1. palladium(II) oxide (P6_3mc, no. 186): r²SCAN cell volume per atom 12.3 Å3/atom; vs experiment: PdO (P42/mmc): volume 12.23 Å³/atom (diffraction)